DFT (PBE) run on MgZn2O3 (space group P31m), Ag substituting for Mg, 1 in 6 finished: calculated widest DOS gap near the Fermi level E_F = 1.096 eV, calculated energy gap between occupied and unoccupied states = 0.000 eV [measured: MgZn2O3 (alloy, P63mc): band gap 3.99 eV (film, optical transmission)]
HSE06@PBE run on ordered Ga₁.₅Al₀.₅O₃ (space group #146) finished: calculated widest DOS gap near the Fermi level E_F = 5.074 eV, calculated energy gap between occupied and unoccupied states = 5.074 eV [measured: Ga1.5Al0.5O3 (alloy, monoclinic beta, C2/m): band gap 5.15 eV (film, XPS energy loss onset)]
rev-vdW-DF2 run on Bi₂Sb₄Se₂Te₇ (space group #1), Ge_Bi center (next to 2 Se and 4 Te), substitution level 1/4 finished: calculated widest DOS gap near the Fermi level E_F = 0.253 eV, calculated energy gap between occupied and unoccupied states = 0.000 eV
DFT-LDA run on MoSeTe (space group #187) finished: calculated widest DOS gap near the Fermi level E_F = 0.575 eV, calculated energy gap between occupied and unoccupied states = 0.575 eV
hybrid DFT (HSE06) run on ordered Si₀.₇₅Ge₀.₂₅O₂ (space group #5), B_Si center (site 1 of 2), substitution level 1/12 finished: calculated widest DOS gap near the Fermi level E_F = 5.291 eV, calculated energy gap between occupied and unoccupied states = 1.248 eV, total magnetization of the cell = 1 μB, largest atomic spin magnetic moment = 0.339 μB
HSE06@PBE run on monoclinic ZrO2 (space group P21/c), neutral O vacancy (3-fold site), 24-atom cell finished: calculated widest DOS gap near the Fermi level E_F = 3.894 eV, calculated energy gap between occupied and unoccupied states = 1.451 eV [measured: undoped ZrO2 (P21/c): band gap 5.5 eV]
DFT (r2SCAN) run on Cd₂MnS₃ (space group #156) (remark: not the ground state) finished: calculated widest DOS gap near the Fermi level E_F = 0.929 eV, calculated energy gap between occupied and unoccupied states = 0.929 eV
hybrid DFT (HSE06) run on Cd2SeTe (space group P-4m2) finished: calculated widest DOS gap near the Fermi level E_F = 1.296 eV, calculated energy gap between occupied and unoccupied states = 1.296 eV
rSCAN run on silica (space group #141) finished: calculated widest DOS gap near the Fermi level E_F = 6.184 eV, calculated energy gap between occupied and unoccupied states = 6.184 eV [measured: SiO2 (amorphous, fused silica): band gap 8.9 eV]
DFT-LDA run on Mo₂S₃Se₅W₂ (space group #156), neutral Mo_W center (site 1 of 2), 36-atom simulation cell finished: calculated widest DOS gap near the Fermi level E_F = 0.611 eV, calculated energy gap between occupied and unoccupied states = 0.611 eV
hybrid DFT (HSE06) run on BiLi₂NbO₆ (space group #146) (remark: doubtful) finished: calculated widest DOS gap near the Fermi level E_F = 2.913 eV
hybrid DFT (HSE06) run on Li₅P₃Ti (space group #2) finished: calculated widest DOS gap near the Fermi level E_F = 1.329 eV, calculated energy gap between occupied and unoccupied states = 1.329 eV
DFT (PBE) run on sodium bismuth titanate (space group #12), F_O center (3-fold site), substitution level 1/18 finished: calculated widest DOS gap near the Fermi level E_F = 2.473 eV, calculated energy gap between occupied and unoccupied states = 0.358 eV [measured: undoped Bi0.5Na0.5TiO3 (rhombohedral perovskite, R3c): band gap 3.3 eV]
hybrid DFT (HSE06) run on O₅SnW (space group #6), Ta_W center (site 1 of 2), substitution level 1/4 finished: calculated widest DOS gap near the Fermi level E_F = 2.447 eV, calculated energy gap between occupied and unoccupied states = 0.000 eV, total magnetization of the cell = 0.999 μB, largest atomic spin magnetic moment = 0.172 μB
PBEsol0 run on TiS2 (space group I41/amd) (remark: doubtful: the step to a band edge, which was taken from another method's bands, may not hold here) finished: calculated widest DOS gap near the Fermi level E_F = 0.562 eV, calculated energy gap between occupied and unoccupied states = 0.562 eV [measured: TiS2 (CdI2 type, P-3m1): band gap 0.3 eV (single crystal)]
HSE06@PBE run on MgZnSe2 (space group R3m) finished: calculated widest DOS gap near the Fermi level E_F = 2.638 eV, calculated energy gap between occupied and unoccupied states = 2.638 eV